## Na2MnSnO4 in Pmn21, #31
r2SCAN meta-GGA results
max. atomic spin moment ms: 4.460 Bohr magnetons

## Ca3GeSe4 in Pmmm, #47
DFT (PBEsol) results
G_Hill: 34.26 GPa
Hill Young's modulus EH: 84.97 GPa
isotropic Poisson ratio (VRH): 0.240
longitudinal acoustic velocity (polycrystalline average): 4.824 km s⁻¹
polycrystalline transverse sound velocity: 2.821 km s⁻¹

## InAlPSb in R3m, #160
DFT (PBE) results
lowest Γ-point phonon frequency excluding acoustic modes (imaginary reported as negative): 51.62 cm⁻¹

## ordered Al0.25In0.75P in P-43m, #215
DFT (PBEsol) results
lattice parameter a: 5.770 Å
theoretical density: 4.281 g/cc
mean NN distance: 2.445 Å
minimum distance from In to its nearest neighbors: 2.537 Å
maximum first-shell In–neighbour separation r_max: 2.537 Å

## L12 Pd3Au in Pm-3m, #221
DFT (PBE) results
mean atomic volume: 15.9 Å^3/atom

## zinc-blende ZnS in F-43m, #216
DFT (PBEsol) results
energy relative to the P3m1 phase: -0.69 meV atom⁻¹

## SnPtTe4 in P2/m, #10, -2% uniaxial deformation along [010]
PBE+D3(BJ) results
maximum first-shell Sn–neighbour separation r_max: 2.981 Å
mean strain normal to the load axis: 0.712 %

## alpha-WO3 in P4/nmm, #129, biaxial ε∥ = -0.75%, (001) plane
DFT (PBEsol) results
remark: without LO-TO splitting
highest Γ-point phonon frequency: 1062 cm⁻¹

## ZrPtSi in Pnma
DFT (PBE) results
theoretical density: 10.52 g/cc
mean NN distance: 2.589 Å
lattice parameter a: 6.646 Å
b lattice parameter: 3.928 Å
c-axis length: 7.607 Å
mean bond length between the Zr site and its 15 nearest neighbours: 3.070 Å
measured: a = 6.597, b = 3.902, c = 7.54 Å (powder XRD, on the paper's own axes)

## HfCo in Pm-3m, #221, at the lattice parameters of TiCo
DFT (PBE) results
remark: without LO-TO splitting
highest Γ-point phonon frequency: 230 cm⁻¹

## fcc Cu
r2SCAN+SOC results
DOS within ~0.2 eV of EF: 0.283 states/eV per atom
Fermi-surface average of vF: 11.50 10⁵ m/s

## ZrCl4 in P2/c, at 3 GPa
PBE+D3(BJ) results
average electron effective mass: 1.67 mₑ